Simulation summary

When HgP₂ in P2₁/c (in the ZnP₂ lattice) is calculated with DFT (r2SCAN) (remark: doubtful), the me* is 0.67 mₑ.
When ZrSiO4 in Imm2 (+3.6% shear strain between [100] and [001]) is calculated with rigid-ion Morse (force field), the elastic strain energy is 1.495 meV/atom and the shear stress σs is 0.532 GPa.
When TiTaRu₂ in P4/mmm (-2% equibiaxial strain in (110)) is calculated with AM05, the cell volume per atom is 14.4 Å³ per atom.
When Sr₂HfSnO₆ in C2/m (under an applied pressure of 3 GPa) is calculated with HSE06@PBE, the calculated Eg is 5.77 eV.
When AlN in Fm-3m (-3% biaxial strain in the (110) plane) is calculated with DFT (r2SCAN) (remark: without LO-TO splitting), the highest Γ-point phonon frequency is 585 cm-1. Experimentally, AlN (F-43m) has a highest zone-centre phonon of 646 cm⁻¹ (film, infrared spectroscopic ellipsometry).
When PdPt₂Co₃O₆ in C2/m (under an applied pressure of 8 GPa) is calculated with DFT (r2SCAN), the D(E) averaged from about 0.4 eV below to about 0.4 eV above EF is 0.187 states/eV per atom.
We ran DFT (PBEsol) on pentaniobium trisilicide in I4/mcm (+1% equibiaxial strain in (001)) and found that its cell volume per atom is 16.0 Å³ per atom. Experimentally, unstrained Nb5Si3 (I4/mcm) has a volume of 16.03 Å³/atom (diffraction).
We ran MACE-MPA-0 (machine-learned potential) on W₂MoCrN₄ in P-3m1 (+0.75% strain applied along the [11-20] axis) and found that its cell volume per atom is 9.7 Å³ per atom.
When Hf₃ZrO₈ in I-42m is calculated with DFT (PBEsol), the cell volume per atom is 10.9 Å³ per atom.
We ran DFT (r2SCAN) on δ-Ni₅Ga₃ (+2% strain applied along the [001] axis) and found that its D(E) averaged from about 0.2 eV below to about 0.2 eV above EF is 0.486 states/eV per atom, its elastic strain energy is 2.262 meV/atom and its uniaxial stress (+ tensile, − compressive) is 3.099 GPa.
We ran WC on L12 CoNi₃ in Pm-3m and found that its magnetization M is 0.92 Bohr magnetons per atom. When Co0.25Ni0.75 (alloy, fcc, Fm-3m) is measured, the saturation moment per atom is 0.876 μB (298 K).
We ran DFT (PBEsol) on VNbO4 in I-4m2 and found that its density ρ is 4.802 g/cc, its average nearest-neighbour interatomic distance is 1.970 Å, its lattice parameter a is 3.857 Å, its lattice parameter c is 9.662 Å and its minimum V–neighbor distance d_min is 1.973 Å.
When TiSiTaC₃ in C222 is calculated with PW91 (remark: doubtful: it includes the strain energy of another functional's geometry), the energy difference ΔE with respect to the Imm2 ordered configuration is 40.52 meV/atom.
When HfZrSn₂S₈ in Pm (-2% equibiaxial strain in (001)) is calculated with HSE06+D3(BJ)-ATM, the calculated Eg is 1.58 eV.
When ZnMn₂Te₃ in P-3m1 is calculated with DFT (PBEsol), the magnetization M is 0.01 Bohr magnetons per atom.
When Ba2ZrSnO6 in P4/mmm (+1% uniaxial strain along [100], other dimensions held) is calculated with HSE06@PBE, the calculated Eg is 3.84 eV. Experimentally, unstrained BaZr0.5Sn0.5O3 (alloy, Pm-3m) has a band gap of 4.2 eV (UV-vis diffuse reflectance at room temperature).
When PbSrHfSnO₆ in Pmmm (under an applied pressure of 9 GPa) is calculated with HSE06@PBE, the calculated Eg is 4.65 eV.
When CdZnSn₂O₆ in R3 is calculated with MACE-MPA-0 (machine-learned potential), the B0 is 129 GPa.
When TlAl₂P₃ in I-4m2 is calculated with HSE03, the calculated Eg is 1.59 eV.
We ran PET-OMAD-S+D3(BJ) (machine-learned potential) on Mo₂SSe₂Te in Cm (under uniaxial strain of +2.4% in the [001] direction, other dimensions fixed) and found that its elastic strain energy is 6.076 meV/atom and its uniaxial stress (+ tensile, − compressive) is 4.087 GPa.
We ran PBE0 on YGaN2 in P-4m2 (on the lattice of InGaN2) and found that its calculated min. direct gap is 3.941 eV.
We ran DFT (PBEsol) on NiAuAg₆In₄ in Cm (-2% equibiaxial strain in (010)) and found that its D(E) averaged from about 0.4 eV below to about 0.4 eV above EF is 0.346 states/eV per atom, its elastic strain energy is 7.074 meV/atom and its average in-plane stress (tensile positive) is -3.357 GPa.
We ran PW91 on CSi₃ in P3m1 and found that its D(E) averaged from about 0.2 eV below to about 0.2 eV above EF is 0.201 states/eV per atom and its avg. Fermi velocity vF is 5.090 10⁵ m/s.
When lithium scandium tetrafluoride in R-3m is calculated with rSCAN (remark: doubtful), the me* is 8.06 mₑ.